GeSiC (space group I-4m2) by PET-OMAD-S (machine-learned potential) => formation energy from the elements 0.29 eV/atom
Cs<sub>3</sub>TlF<sub>6</sub> (space group I4/mmm) by PBEsol => absorption edge at α = 10 μm⁻¹ 4.614 eV, R(589 nm) 5.681 %, refractive index n (λ = 589 nm) 1.626, optical constant k at λ = 589 nm 0.000, refractive index n (λ = 193 nm) 1.575, optical constant k at λ = 193 nm 0.289
AlC<sub>4</sub>O<sub>2</sub>F<sub>2</sub> (space group P-1), on the lattice of TlC4O2F2 by r2SCAN => density of states N(E) averaged over approximately E<sub>F</sub> ± 0.4 eV 0.175 states/eV per atom
SrCa2As2 (space group P-3m1) by SevenNet-0 (machine-learned potential) => softest optical mode frequency at q = 0 (negative if unstable) 72.40 cm^-1
Hf<sub>5</sub>Se<sub>9</sub>Te (space group P3m1), -2% biaxial strain in the (0001) plane by HSE06+D3(BJ) => computed bandgap energy 0.00 eV
RbCaH3 (space group Pm-3m), +2.4% biaxial strain in the (001) plane, other dimensions held by HSE06 => average nearest-neighbor distance 2.482 Å, d<sub>min</sub>(Rb–first shell) 3.242 Å, longest Rb–neighbour distance in the first coordination sphere 3.280 Å
Ru<sub>2</sub>IrO<sub>6</sub> (space group P-3m1), +1.6% biaxial strain in the (0001) plane, other dimensions held by r2SCAN => average nearest-neighbor distance 2.077 Å, d<sub>min</sub>(Ru–first shell) 2.074 Å, longest Ru–neighbour distance in the first coordination sphere 2.138 Å
monoclinic gallium(III) sulfide (space group Cc), +3.6% biaxial strain in the (001) plane by r2SCAN => mean in-plane stress σ<sub>∥</sub> (positive = tensile) 2.075 GPa
S<sub>2</sub>As<sub>2</sub>O<sub>9</sub> (space group P2<sub>1</sub>/c), at 1 GPa by optB88-vdW (remark: doubtful: the result may have an error that comes from the set-up or the analysis) => electron effective mass m* 1.66 mₑ
BaBi<sub>2</sub>HfO<sub>6</sub> (space group R3) by r2SCAN => density 8.487 g/cm³, average nearest-neighbor distance 2.191 Å, length of lattice vector a 6.069 Å, c-axis length 15.27 Å, average distance from the Ba site to its 6 nearest neighbors 2.696 Å
MgY<sub>2</sub>Te<sub>4</sub> (space group R-3m), on the lattice of MgBi2Te4 by rev-vdW-DF2 => computed smallest direct gap 1.821 eV
Ti<sub>5</sub>MoCu<sub>4</sub> (space group P4/mmm) by r2SCAN => formation energy from the elements -0.10 eV/atom
Cs2NaLi2Br5 (space group P1), -1.5% uniaxial strain along [100] by r2SCAN => hole eff. mass (directional harmonic avg.) 1.990 mₑ
carbon tetrabromide (CBr<sub>4</sub>) (space group I-42m) by evGW@r2SCAN => computed bandgap energy 6.86 eV
Pb<sub>6</sub>CdSTe<sub>6</sub> (space group R3m), +1% biaxial strain in the (0001) plane by PBEsol => E<sub>strained</sub> − E<sub>unstrained</sub> 1.179 meV atom⁻¹, mean in-plane stress σ<sub>∥</sub> (positive = tensile) 0.623 GPa
AgMnAuAsTe<sub>4</sub> (space group I-4) by HSE06 => computed bandgap energy 0.00 eV
RhCs2Cl2Br4 (space group I4/mmm) by BLYP => net magnetic moment μ 0.10 μ_B/atom
tantalum(V) nitride (Ta<sub>3</sub>N<sub>5</sub>) (space group Cmcm) by PBEsol => hole eff. mass (directional harmonic avg.) 0.532 mₑ
AlBiO<sub>3</sub> (space group C2/m) by r2SCAN => median of the optical transition energies 6.946 eV
ScPdSn (space group P-62m), +2% uniaxial strain along [0001], other dimensions held by PET-OMat-S (machine-learned potential) => E<sub>strained</sub> − E<sub>unstrained</sub> 3.093 meV atom⁻¹, σ (uniaxial, tension positive) 2.436 GPa
Pd<sub>3</sub>Au<sub>3</sub>In<sub>2</sub> (space group Pmmm), -1% uniaxial strain along [001] by AM05 => computed bandgap energy 0.00 eV
K<sub>2</sub>SCl<sub>4</sub>Br<sub>2</sub> (space group I4/mmm) by PBEsol => hole eff. mass (directional harmonic avg.) 1.284 mₑ
Sn<sub>2</sub>BiSbTe<sub>5</sub> (space group Cmc2<sub>1</sub>) by r2SCAN0 => computed bandgap energy 0.84 eV
AlB<sub>5</sub>N<sub>6</sub> (space group P3m1) by PET-MAD-S 1.6 (machine-learned potential) => volume 6.6 A^3/atom
C<sub>6</sub>H<sub>23</sub>N<sub>3</sub>NiO<sub>7</sub>S (space group P-1) by rVV10 => length of lattice vector a 7.195 Å, unit cell dimension b 8.357 Å, c-axis length 12.12 Å, density 1.693 g/cm³, average nearest-neighbor distance 1.137 Å [experimental value: a = 7.242, b = 8.454, c = 12.23 Å (single crystal, 293 K, single-crystal X-ray diffraction, on the paper's own axes)]
Sc4Au3Cu (space group P4/mmm) by PBEsol => formation energy from the elements -0.71 eV/atom
InGaAs<sub>2</sub> (space group P3m1) by PBEsol (remark: without LO-TO splitting) => top zone-centre optical mode 244 cm^-1
TaRh3 (space group P63/mmc), on the lattice of TaCo3 by SevenNet-0 (machine-learned potential) => bulk modulus B<sub>0</sub> 1265 GPa
scandium monotelluride (ScTe) (space group P6<sub>3</sub>/mmc) by LAK => density of states N(E) averaged over approximately E<sub>F</sub> ± 0.2 eV 0.648 states/eV per atom
LiCd<sub>2</sub>GaSe<sub>4</sub> (space group I-42m) by LAK => computed bandgap energy 2.20 eV
B<sub>4</sub>As<sub>3</sub>P (space group P-43m) by PBEsol => volume 13.1 A^3/atom
NiVO4 (space group C2/m), -1.5% uniaxial strain along [010] by PBEsol => density of states N(E) averaged over approximately E<sub>F</sub> ± 0.4 eV 0.364 states/eV per atom, spin polarisation near the Fermi level 30.13 %, largest local magnetic moment (spin contribution) 0.415 μ_B